{"formula": "indium titanium molybdenum oxide (In2TiMoO6)", "sg": "P4/mmm", "xc": "r2SCAN meta-GGA", "theoretical band gap [eV]": 0.0}
{"formula": "ordered CuIn0.5Al0.5O2", "sg": "R-3m", "case": "uniaxially strained by +3% along [0001], zero transverse strain", "xc": "LDA+U", "theoretical band gap [eV]": 0.7}
{"formula": "niobium oxide (Nb2O5)", "sg": "Pmmn", "lab value": "Nb2O5 (orthorhombic, Pbam): band gap = 3.5 eV", "xc": "DFT-LDA", "theoretical band gap [eV]": 2.1}
{"formula": "beta-quartz SiO2", "case": "+1.5% uniaxial strain parallel to [1-100]", "lab value": "unstrained SiO2 (amorphous, fused silica): band gap = 9.0 eV (298 K)", "xc": "PBE0@PBE", "theoretical band gap [eV]": 8.3}
{"formula": "SnGe10Si", "sg": "Pm", "case": "+2.25% shear strain between [001] and [010]", "xc": "GFN1-xTB (tight binding)", "theoretical band gap [eV]": 0.0}
{"formula": "TiNbN2", "sg": "P4/mmm", "case": "-1% uniaxial strain along [110]", "xc": "GGA-PBEsol", "theoretical band gap [eV]": 0.0}
{"formula": "ordered Sn0.5Ge0.1Si0.4", "sg": "Imm2", "xc": "r2SCAN meta-GGA", "theoretical band gap [eV]": 0.6}
{"formula": "NbSiC2", "sg": "P3m1", "case": "-2.4% biaxial strain in the (0001) plane", "xc": "GGA-PBE", "theoretical band gap [eV]": 0.0}
{"formula": "2H-GaSb", "case": "at 2 gigapascals", "lab value": "GaSb (P63mc): band gap = 0.84 eV (nanostructure, monochromated valence EELS onset)", "xc": "LAK", "theoretical band gap [eV]": 0.4}
{"formula": "Cs2SnBr6", "sg": "Fm-3m", "xc": "WC", "theoretical band gap [eV]": 1.4}
{"formula": "ZrWTe8", "sg": "P422", "case": "+2% biaxial strain in the (110) plane", "xc": "GGA-PBE", "theoretical band gap [eV]": 0.0}
{"formula": "Rb2SnF6", "sg": "P-3m1", "xc": "GGA-PBE", "theoretical band gap [eV]": 5.3}
{"formula": "NbTa5IrPt intermetallic", "sg": "Pmm2", "case": "+2% biaxial strain parallel to (100)", "xc": "r2SCAN meta-GGA", "theoretical band gap [eV]": 0.0}
{"formula": "In4NPAs2", "sg": "Cm", "xc": "PBE+D3(BJ)", "theoretical band gap [eV]": 0.0}
{"formula": "lithium gallium chloride (LiGaCl4)", "sg": "C2/m", "case": "+3% uniaxial strain parallel to [010]", "xc": "HSE06@PBE", "theoretical band gap [eV]": 4.4}
{"formula": "C40 VSi2", "sg": "P6422", "case": "-1.5% uniaxial strain parallel to [11-20]", "lab value": "unstrained VSi2 (P6222): band gap = 0 eV (a metal, no gap)", "xc": "DFT-LDA", "theoretical band gap [eV]": 0.0}